## Sn3MgO4 in Amm2, No. 38, (001)-plane biaxial strain: +1.6%
PET-MAD-S 1.6+D3(BJ) (machine-learned potential) results
mean atomic volume: 17.9 Å³/atom

## 3C-SiC in F-43m, +2.4% uniaxial strain along [001]
rSCAN results
mean atomic volume: 10.5 Å³/atom
measured: unstrained SiC (F-43m): volume = 10.35 Å³/atom (diffraction)

## TaNb2AsP2 in Cm, -1% uniaxial strain along [100]
PET-OMat-S (machine-learned potential) results
mean atomic volume: 16.5 Å³/atom

## ordered Sn0.5Si0.5O2 in P-3m1, No. 164
SevenNet-0 (machine-learned potential) results
mean atomic volume: 22.5 Å³/atom

## Ti3HfCN3 in Amm2, No. 38
PET-OMat-S (machine-learned potential) results
mean atomic volume: 10.4 Å³/atom

## L12 MnNi3 in Pm-3m, No. 221
SevenNet-0 (machine-learned potential) results
mean atomic volume: 11.3 Å³/atom
measured: volume = 11.60 Å³/atom (diffraction)

## Ge5SnSiC5 in Pm, No. 6
MACE-MPA-0 (machine-learned potential) results
mean atomic volume: 14.5 Å³/atom

## TeI2 in P42/mnm, at 0.5 GPa
PBE+D3+SOC results
mean atomic volume: 44.3 Å³/atom

## tantalum diselenide in R-3m, No. 166
PBE+D3(BJ) results
mean atomic volume: 21.5 Å³/atom
measured: TaSe2 (P63/mmc): volume = 21.58 Å³/atom (diffraction)

## CaAl2TiO6 in R32, No. 155
rigid-ion Morse (force field) results
mean atomic volume: 10.0 Å³/atom

## Ir6AgNi in P-6m2, No. 187
MACE-MPA-0 (machine-learned potential) results
mean atomic volume: 14.4 Å³/atom

## iron in I4/mmm, No. 139, (001)-plane biaxial strain: -1%
PBE results
mean atomic volume: 10.6 Å³/atom
measured: unstrained Fe (Im-3m): volume = 11.77 Å³/atom (300 K, diffraction)

## α-MoSi2 in I4/mmm
PBEsol results
mean atomic volume: 13.3 Å³/atom
measured: volume = 13.42 Å³/atom (diffraction)

## Zn2CdPb in F-43m, No. 216
PET-OMat-S (machine-learned potential) results
mean atomic volume: 22.4 Å³/atom

## NbMoCN in P3m1, No. 156
PBEsol results
mean atomic volume: 10.5 Å³/atom

## Ga5Al2SbAs6 in R3m, No. 160
SevenNet-0 (machine-learned potential) results
mean atomic volume: 24.6 Å³/atom